Simulation summary

formula; space group; case; experimental value; functional; remark; result
In2Ga2BAs5; R3m; (11-20) surface, 8.0 Å film; -; r2SCAN; -; computed energy gap 1.00 eV
Y3Ni2CuAl3; P-62m; (10-10) surface, 12.1 Å film; -; HSE06; doubtful: it includes the strain energy of another functional's geometry; specific surface energy 1.58 J/m2
TaWS3Te; Cm; sheet, 1 layer; -; SevenNet-l3i5 (machine-learned potential); doubtful: it includes the strain energy of another functional's geometry; formation energy -0.73 eV/atom
MoOICl3; #1; -; -; rev-vdW-DF2; doubtful; reciprocal of the direction-averaged inverse hole effective mass 1.972 mₑ
TiVO4; I41md; -; -; r2SCAN; -; "D_calc 4.439 g/cm^3; mean nearest-neighbour distance 1.858 Å; cell length a 6.448 Å; c-axis lattice parameter 5.859 Å; average distance between V and its 6 nearest neighbours 1.931 Å; average distance between Ti and its 6 nearest neighbours 1.965 Å"
β-rubidium silanide; -; neutral H vacancy (V_H) (site 1 of 2), 30-site supercell; -; r2SCAN; -; "net spin magnetic moment per cell 1 μB; max. atomic spin moment m_s 0.082 μB"
Pd6AuCu2Sn3; #47; neutral Cu on the Sn site (Cu_Sn) (next to 2 Au, 2 Cu and 8 Pd), 24-atom cell, chemical potentials of the pure elements; -; HSE06; doubtful: it includes the strain energy of another functional's geometry; formation enthalpy 0.62 eV
Nb2WAlC2; P3m1; neutral Nb vacancy (site 4 of 4), 48-atom cell, from the pure elements; -; PBEsol; -; formation enthalpy 4.61 eV
wurtzite beryllia; -; Rh atom occupying a Be lattice site (Rh_Be), on 1 of 18 sublattice sites; undoped BeO (wurtzite, P63mc): band gap 10.6 eV; r2SCANh; -; "computed max. energy gap near E_F 3.101 eV; computed ε(lowest unoccupied) − ε(highest occupied) 3.101 eV; net spin magnetic moment per cell 3 μB; max. atomic spin moment m_s 2.157 μB"
NaPSe3; #12; -; -; SevenNet-l3i5+D3(BJ) (machine-learned potential); "doubtful: it relaxed to a cell whose proportions differ from the given one's by over 8%; without LO-TO splitting"; highest phonon wavenumber at q = 0 (without LO–TO splitting) 442 1/cm
Hf2Pt2Se5Te3; #6; neutral Pt vacancy (V_Pt) (next to 3 Se and 3 Te), 24-atom cell, chemical potentials of the pure elements; -; rVV10; -; formation enthalpy 1.94 eV
rutile molybdenum dioxide; -; -; -; r2SCAN; -; "electronic DOS in a window of about ±0.2 eV centered on the Fermi energy 0.200 states/eV per atom; degree of spin polarisation around E_F 100 %"
Co2PtNi4; Imm2; (010) surface, 8.7 Å film; -; PBEsol; -; net magnetization 0.96 μ_B/atom
Zn2GaNO2; Cmc21; (100) surface, 4.8 Å film; -; r2SCAN+D4; -; E_vac − E_CBM 3.49 eV
Sr3LaTaAl3O12; #38; Ga atom occupying an Al lattice site (Ga_Al) (site 2 of 2), on 1 of 6 sublattice sites; -; HSE06; -; substitution energy E_sub 3.21 eV
SrIr2In2; #69; -; -; PBEsol; -; "cell length a 6.314 Å; cell parameter along the b axis 6.336 Å; c-axis lattice parameter 10.99 Å; D_calc 10.60 g/cm^3; mean nearest-neighbour distance 2.728 Å; average distance between Sr and its 16 nearest neighbours 3.464 Å"